Compound, Symmetry, Case, Method, Remark, Result, experiment
orthorhombic Hf4CN3, Pmmm, -, SevenNet-l3i5 (machine-learned potential), -, B0 245 GPa, -
orthorhombic InGaAlAs3, Imm2, -, PBEsol, -, lowest Γ-point phonon frequency excluding acoustic modes (imaginary reported as negative) 56.40 1/cm, -
Na6S5O, P31m, +3.6% biaxial strain in the (0001) plane, HSE06@PBE, -, calculated E_gap 2.14 eV, -
monoclinic ScInN2, C2/m, +1.5% shear strain between [001] and [010], r2SCAN, -, "calculated direct gap Eg,dir 1.877 eV", -
BSb, -, 2D slab, revPBE, -, conduction band minimum below the vacuum level 3.92 eV, -
monoclinic Sb4S3Te3, C2/m, +2% biaxial strain in the (001) plane, PET-OMat-S+D3(BJ) (machine-learned potential), -, strain energy 3.845 meV/atom; average in-plane stress (tensile positive) 0.994 GPa, -
MnFeBr4, -, "sheet, +4% uniaxial strain in its plane, at right angles to a shortest lattice vector, other dimensions held", r2SCAN, -, max. atomic spin moment ms 4.481 μ_B, -
cubic BaHfMoO6, F-43m, -, PET-MAD-S 1.6 (machine-learned potential), without LO-TO splitting, highest optical phonon frequency at Γ 881 1/cm, -
L21 CrMn2Al, Fm-3m, -, PBEsol, doubtful, magnetic moment per atom 0.26 μB/atom, -
monoclinic Ga4N3As, Cm, -, revPBE, doubtful: it includes the strain energy of another functional's geometry, formation enthalpy -0.01 eV atom⁻¹, -
tetragonal NaGa4, I4/mmm, +1% uniaxial strain along [001], LDA, -, density of states N(E) averaged over approximately EF ± 0.2 eV 0.189 states/eV per atom; strain energy 0.659 meV/atom; stress along the uniaxial loading direction (positive for tension) 1.257 GPa, -
Cu2InAlO4, C2/m, -1% uniaxial strain along [100], r²SCAN+D3(BJ), -, calculated E_gap 1.36 eV, -
hexagonal TaCrN2, P-6m2, on the lattice of TaVN2, PBEsol, -, density of states N(E) averaged over approximately EF ± 0.2 eV 0.604 states/eV per atom; Fermi velocity averaged over the Fermi surface 2.096 10⁵ m/s; electron spin polarization in an energy window around EF 63.97 %; max. atomic spin moment ms 0.695 μ_B, -
orthorhombic Fe2PtNi9, Cmmm, -, PBEsol, -, density of states N(E) averaged over approximately EF ± 0.4 eV 1.092 states/eV per atom; electron spin polarization in an energy window around EF -50.56 %; max. atomic spin moment ms 2.826 μ_B, -
monoclinic Mg4ZnCdO6, Pm, -0.5% biaxial strain in the (001) plane, mBJ, -, direction-averaged hole mass mh (harmonic mean) 1.681 m₀, -
monoclinic ScMo2Cr, P2/m, -, PBEsol, -, V/N 15.2 Å³/atom, -
rhombohedral MnGeO3, R3c, -, r2SCAN, not the ground state, lattice constant a 5.142 Å; lattice parameter c 12.98 Å; D_calc 5.885 g cm⁻³; mean NN distance 1.920 Å; minimum first-shell distance around Ge 1.880 Å; maximum first-shell Ge–neighbour separation r_max 1.950 Å, "MnGeO3 (orthopyroxene (enstatite type), Pbca): density 4.777 g/cm³ (X-ray lattice constants)"
hexagonal ZrN, P6_3/mmc, +1% uniaxial strain along [0001], PBEsol, -, calculated E_gap 0.00 eV, "unstrained ZrN (Fm-3m): band gap 0 eV (a metal, no gap)"
ZrS2, Pca21, -, rSCAN, doubtful: it includes the strain energy of another functional's geometry, total energy with respect to the P42/nmc structure -132.1 meV/atom, -
w-BN, P6_3mc, +1% uniaxial strain along [0001], r2SCAN, -, strain energy 1.894 meV/atom; stress along the uniaxial loading direction (positive for tension) 10.18 GPa, -
orthorhombic KRbAu2O4, Amm2, -2% biaxial strain in the (001) plane, HSE06@PBE, -, "calculated direct gap Eg,dir 3.774 eV", -
triclinic WMo3, P-1, -, PET-OMat-S (machine-learned potential), -, B0 259 GPa, -
cubic NiSnSe, P2_13, -2% biaxial strain in the (111) plane, PBE, -, density of states N(E) averaged over approximately EF ± 0.4 eV 0.352 states/eV per atom; strain energy 7.697 meV/atom; average in-plane stress (tensile positive) -3.308 GPa, -
trigonal MgBe2N2, P-3m1, -, PBEsol, without LO-TO splitting, highest optical phonon frequency at Γ 795 1/cm, -